DFT results

[PBEsol] wurtzite silicon carbide, +3% biaxial strain in the (0001) plane, other dimensions held (remark: without LO-TO splitting): highest phonon wavenumber at q = 0 (without LO–TO splitting) = 796 1/cm [measured: unstrained SiC (3-layer polytype, F-43m): highest zone-centre phonon = 795 cm⁻¹ (Raman)]
[PBEsol] zincblende aluminum phosphide, +1% uniaxial strain along [001] (remark: without LO-TO splitting): highest phonon wavenumber at q = 0 (without LO–TO splitting) = 434 1/cm [measured: unstrained AlP (zincblende, F-43m): zone-centre TO phonon = 54.5 meV]
[PBEsol] hexagonal zinc telluride (P63mc), -1.2% biaxial strain in the (0001) plane (remark: without LO-TO splitting): highest phonon wavenumber at q = 0 (without LO–TO splitting) = 189 1/cm [measured: unstrained ZnTe (F-43m): highest zone-centre phonon = 176.8 cm⁻¹ (inelastic neutron scattering at room temperature)]
[r2SCAN] L11 PtAg (remark: without LO-TO splitting): highest phonon wavenumber at q = 0 (without LO–TO splitting) = 179 1/cm
[PBEsol] Ga3NP2 (Imm2) (remark: without LO-TO splitting): highest phonon wavenumber at q = 0 (without LO–TO splitting) = 578 1/cm
[SevenNet-l3i5 (machine-learned potential)] ZrRuN (P4/nmm) (remark: without LO-TO splitting): highest phonon wavenumber at q = 0 (without LO–TO splitting) = 715 1/cm
[PET-OMat-S (machine-learned potential)] HfO2 (hafnium oxide) (P3221) (remark: without LO-TO splitting): highest phonon wavenumber at q = 0 (without LO–TO splitting) = 939 1/cm [measured: HfO2 (monoclinic, P21/c): highest zone-centre phonon = 774 cm⁻¹ (highest Raman-active mode, Raman spectroscopy)]
[PBEsol] InScN2 (P-4m2) (remark: without LO-TO splitting): highest phonon wavenumber at q = 0 (without LO–TO splitting) = 588 1/cm
[PET-OMAD-S (machine-learned potential)] PtPb (P63/mmc) (remark: without LO-TO splitting): highest phonon wavenumber at q = 0 (without LO–TO splitting) = 155 1/cm
[PBE] hcp lutetium, at 8 GPa (remark: without LO-TO splitting): highest phonon wavenumber at q = 0 (without LO–TO splitting) = 146 1/cm
[PBEsol] MgCdTe2 (R3m) (remark: without LO-TO splitting): highest phonon wavenumber at q = 0 (without LO–TO splitting) = 249 1/cm
[PBEsol] ScAlN2 (R-3m) (remark: without LO-TO splitting): highest phonon wavenumber at q = 0 (without LO–TO splitting) = 680 1/cm
[SevenNet-0 (machine-learned potential)] HfZrCN (P4/mmm) (remark: without LO-TO splitting): highest phonon wavenumber at q = 0 (without LO–TO splitting) = 507 1/cm
[PBEsol] Hg4SeTe3 (P-4m2) (remark: without LO-TO splitting): highest phonon wavenumber at q = 0 (without LO–TO splitting) = 149 1/cm
[PET-OMAD-S (machine-learned potential)] CsCl-type IrGa, on the lattice of IrAl (remark: without LO-TO splitting): highest phonon wavenumber at q = 0 (without LO–TO splitting) = 195 1/cm
[PBEsol] InAlN2 (P3m1) (remark: without LO-TO splitting): highest phonon wavenumber at q = 0 (without LO–TO splitting) = 707 1/cm
[PBEsol] α-quartz SiO2 (P3221) (remark: without LO-TO splitting): highest phonon wavenumber at q = 0 (without LO–TO splitting) = 1140 1/cm [measured: highest zone-centre phonon = 1157 cm⁻¹ (1.5 K, infrared reflectivity fit)]
[r2SCAN] WMoCSi (P3m1) (remark: without LO-TO splitting): highest phonon wavenumber at q = 0 (without LO–TO splitting) = 606 1/cm
[PBEsol] Nb3ZrN4 (P-6m2) (remark: without LO-TO splitting): highest phonon wavenumber at q = 0 (without LO–TO splitting) = 656 1/cm
[PBEsol] rocksalt strontium selenide (remark: without LO-TO splitting): highest phonon wavenumber at q = 0 (without LO–TO splitting) = 137 1/cm [measured: zone-centre TO phonon = 141 cm⁻¹]
[PBEsol] GaBP2 (P3m1) (remark: without LO-TO splitting): highest phonon wavenumber at q = 0 (without LO–TO splitting) = 707 1/cm
[PBEsol] rocksalt lithium chloride (Fm-3m) (remark: without LO-TO splitting): highest phonon wavenumber at q = 0 (without LO–TO splitting) = 207 1/cm [measured: LiCl (Fm-3m): highest zone-centre phonon = 201 cm⁻¹ (film, far-infrared transmission)]
[PBEsol] SnSiO4 (I-4) (remark: without LO-TO splitting): highest phonon wavenumber at q = 0 (without LO–TO splitting) = 938 1/cm
[PBEsol] NaMgAs (P4/nmm) (remark: without LO-TO splitting): highest phonon wavenumber at q = 0 (without LO–TO splitting) = 310 1/cm